Q: What does DFT (PBEsol) give for trigonal LuLi$_{2}$Ag$_{3}$ in P-3m1, No. 164?
A: The average volume per atom is 17.7 Å³/atom.

Q: What does r2SCAN+rVV10 give for tetragonal Cu$_{3}$ZnSn$_{2}$O$_{6}$ in P4mm, No. 99?
A: The average volume per atom is 14.3 Å³/atom.

Task: estimate the r2SCAN meta-GGA result for tetragonal YAgS$_{2}$ in P-42$_{1}$m, No. 113.
Answer: average volume per atom 21.9 Å³/atom

Q: What does DFT (PBEsol) give for Zn2Ge2AsSb3 in C2?
A: The average volume per atom is 26.6 Å³/atom.

Q: What does DFT (PBEsol) give for tetragonal Ti$_{3}$Al in I4/mmm, No. 139?
A: The average volume per atom is 16.2 Å³/atom.
Experimentally, Ti3Al (P63/mmc) has a volume of 16.72 Å³/atom (300 K, diffraction).

Task: estimate the r2SCAN+D3(BJ) result for triclinic C$_{3}$NH$_{5}$Br in P-1, No. 2.
Answer: average volume per atom 10.5 Å³/atom
Experiment gives it a volume of 10.66 Å³/atom (100 K, diffraction).

Q: What does DFT (PBEsol) give for monoclinic Sr$_{2}$As$_{5}$P in Cm, No. 8?
A: The average volume per atom is 23.9 Å³/atom.

Task: estimate the DFT (PBEsol) result for tetragonal CsCuF$_{3}$ in I4/mcm, No. 140.
Answer: average volume per atom 16.3 Å³/atom

Task: estimate the DFT (PBEsol) result for tetragonal YLuCl$_{5}$F in I4mm, No. 107.
Answer: average volume per atom 31.4 Å³/atom

Task: estimate the PET-OMat-S (machine-learned potential) result for ScInCS in P2/m.
Answer: average volume per atom 16.3 Å³/atom

Q: What does MS-B86bl give for orthorhombic W$_{2}$IrRh$_{5}$ in Amm2, No. 38?
A: The average volume per atom is 14.0 Å³/atom.

Q: What does SOGGA give for monoclinic Cu$_{2}$B$_{2}$S$_{2}$TeSe in C2, No. 5?
A: The average volume per atom is 15.9 Å³/atom.

Task: estimate the PET-OMat-S (machine-learned potential) result for cubic VMo in Pm-3m, No. 221.
Answer: average volume per atom 14.5 Å³/atom

Task: estimate the DFT (PBEsol) result for monoclinic Zn$_{2}$AlIn$_{2}$MnS$_{8}$ in C2/m, No. 12.
Answer: average volume per atom 19.4 Å³/atom

Q: What does DFT (PBEsol) give for tetragonal VCo$_{3}$Ga$_{2}$ in P4/mmm, No. 123?
A: The average volume per atom is 11.4 Å³/atom.

Q: What does MACE-MPA-0 (machine-learned potential) give for orthorhombic Ni$_{4}$GeSi in Pmn2$_{1}$, No. 31?
A: The average volume per atom is 11.4 Å³/atom.

Task: estimate the MACE-MPA-0 (machine-learned potential) result for tetragonal Ca$_{3}$Mg$_{4}$La in P4/mmm, No. 123.
Answer: average volume per atom 31.2 Å³/atom

Task: estimate the DFT (PBEsol) result for tetragonal Ta$_{4}$FeCo in I422, No. 97.
Answer: average volume per atom 15.1 Å³/atom

Task: estimate the r2SCAN+D4 result for monoclinic La$_{8}$P$_{4}$S$_{3}$ in C2/m, No. 12.
Answer: average volume per atom 28.1 Å³/atom

Q: What does r2SCAN meta-GGA give for rhombohedral CsRb$_{2}$Ag$_{3}$Bi$_{2}$ in R-3m, No. 166?
A: The average volume per atom is 36.1 Å³/atom.

Task: estimate the PET-OMat-S (machine-learned potential) result for IrCu2In3 in C2/m.
Answer: average volume per atom 17.2 Å³/atom

Task: estimate the Tersoff (force field) result for tetragonal GaAs in P4$_{2}$/mnm, No. 136.
Answer: average volume per atom 23.9 Å³/atom
Experiment gives GaAs (F-43m) a volume of 22.59 Å³/atom (diffraction).

Task: estimate the r2SCAN meta-GGA result for BaMnP2S8 in P-3.
Answer: average volume per atom 21.6 Å³/atom

Task: estimate the DFT (PBEsol) result for orthorhombic TaCuGe in Pnma, No. 62.
Answer: average volume per atom 14.4 Å³/atom